Calculated properties

crystal, space group, system, theory, atomic volume [A^3/atom], measured
AlP₃Sc₂, No. 187, external pressure of 2.5 GPa, DFT (PBEsol), 17, -
AlEuInO₄, No. 5, -, PBE+U, 17, -
Au2MgInSn, P-6m2, -, MACE-MPA-0 (machine-learned potential), 23, -
ordered In₀.₅Ga₀.₅As₀.₅Sb₀.₅, No. 25, -, DFT (PBE), 30, -
B2 MgTl, Pm-3m, -, DFT (PBEsol), 24, volume = 23.88 Å³/atom (diffraction)
GeNaNiO₄, No. 19, -, PBE+U, 15, -
CsCl-type LiAu, Pm-3m, -, DFT (PBE), 15, -
alpha-tin, -, -, optB88-vdW, 37, volume = 34.19 Å³/atom (diffraction)
ordered BaZr₀.₅Ti₀.₅O₃, No. 123, +2% [001] uniaxial strain, DFT (PBE), 14, -
Heusler YCu2In, Fm-3m, -, DFT (PBE), 18, volume = 17.98 Å³/atom (diffraction)
C₂MnW, No. 38, -, DFT (PBEsol), 9, -
IrO₄Rh, No. 31, -, DFT (PBEsol), 10, -
MoReTe₄, No. 187, external pressure of 3 GPa, rVV10, 25, -
Na3Li2FeO4, Pmn21, -, PBE+U, 12, -
Si₈Ti₄VZr₃, No. 25, -, MACE-MPA-0 (machine-learned potential), 16, -
SSeW, No. 164, under biaxial strain of +1.2% in the (0001) plane, GFN1-xTB (tight binding), 18, -